Compound, Space group, Case, measured, Functional, Remark, Result
rhombohedral RbCeSe2, "R-3m, #166", -, -, r2SCAN+SOC, -, "largest spin moment on one atom 0.993 μB; largest orbital moment on one atom, in size 0.197 μB"
Mg2Co3CuO8, R3m, -, -, PBEsol, -, largest spin moment on one atom 0.381 μB
cubic Cs2CrF6, "Fm-3m, #225", "(110) surface plane, thickness t = 12.6 Å", -, PBEsol, -, largest spin moment on one atom 1.760 μB
MgVO3, Cmcm, "(010) surface, 15.2 Å film", -, HSE06, -, largest spin moment on one atom 0.785 μB
cubic Cs2RuCl6, "Fm-3m, #225", "(110) surface plane, thickness t = 3.6 Å", -, r2SCAN+D3(BJ), -, largest spin moment on one atom 1.470 μB
triclinic BaCrP2O7, "P-1, #2", -, -, PBEsol, -, largest spin moment on one atom 3.204 μB
orthorhombic VAlF5, "Immm, #71", -, -, r2SCAN, -, largest spin moment on one atom 2.406 μB
orthorhombic Cs4AuBr3, "Cmmm, #65", "Te dopant on a Br site (Te_Br) (site 1 of 2), on 1 of 12 sublattice sites", -, HSE06, doubtful: two programs disagree under PBEsol, largest spin moment on one atom 0.805 μB
orthorhombic HoCoGe2, "Cmcm, #63", "(001) surface plane, thickness t = 4.1 Å", -, PBEsol, -, largest spin moment on one atom 3.473 μB
monoclinic CsCrP2S7, "C2, #5", -, -, PBEsol, -, largest spin moment on one atom 2.653 μB
LiCrGe2O6, C2/c, -, "LiCrGe2O6 (monoclinic pyroxene, low-temperature, P21/c): ordered moment = 2.33 μB (powder, for Cr, neutron diffraction)", HSE12, -, largest spin moment on one atom 2.564 μB
monoclinic In2MnZr2Se6, "C2/m, #12", "(110) surface plane, thickness t = 10.9 Å", -, HSE06, -, largest spin moment on one atom 4.510 μB
Cs2AgFeCl6, Fm-3m, -, "ordered moment = 3.5 μB (for Fe, 1.5 K, neutron powder diffraction)", AM05, not the ground state, largest spin moment on one atom 3.833 μB
monoclinic K2IrO4, "C2/m, #12", "neutral Ir vacancy defect (Vac_Ir), simulation box of 28 atoms", -, HSE06, "doubtful: differences from other cells or methods may come from unequal k-meshes, smearings or other settings", largest spin moment on one atom 0.950 μB
cubic Ba2FeBiO6, "Fm-3m, #225", "(110) surface plane, thickness t = 8.7 Å", -, PBEsol, not the ground state, largest spin moment on one atom 3.691 μB
LaFe2AlO6, Imm2, -, -, r2SCAN, -, largest spin moment on one atom 3.998 μB
monoclinic Cs2NiP2S6, "P21/c, #14", -, -, r2SCAN, -, largest spin moment on one atom 1.454 μB
orthorhombic Cu2MnGeS4, -, -, "ordered moment = 4.3 μB (for Mn, neutron diffraction)", MS1, -, largest spin moment on one atom 4.348 μB
tetragonal GaTaO4, "I41md, #109", "W dopant on a Ta site (W_Ta), on 1 of 8 sublattice sites", -, RS-DDH, doubtful: the result may have an error that comes from the set-up or the analysis, largest spin moment on one atom 0.529 μB
orthorhombic FrTl2F7, "Cmmm, #65", "neutral H in an interstitial position (H_i), simulation box of 30 atoms", -, ωB97X, "doubtful: differences from other cells or methods may come from unequal k-meshes, smearings or other settings", largest spin moment on one atom 0.371 μB
Li2UBr6, P-31c, -, -, HLE17, not the ground state, largest spin moment on one atom 2.390 μB
double perovskite Ca2ScOsO6, -, "(010) surface plane, thickness t = 5.6 Å", -, r2SCAN+D3(BJ)-ATM, not the ground state, largest spin moment on one atom 1.379 μB
rhombohedral IrRh2CoAl4, "R-3m, #166", "(11-20) surface plane, thickness t = 6.2 Å", -, PBEsol, -, largest spin moment on one atom 0.494 μB
monoclinic Zn3Ta2O8, "C2/c, #15", "Sc dopant on a Zn site (Sc_Zn) (site 2 of 2), on 1 of 6 sublattice sites", -, PBEsol, doubtful: the result may have an error that comes from the set-up or the analysis, largest spin moment on one atom 0.195 μB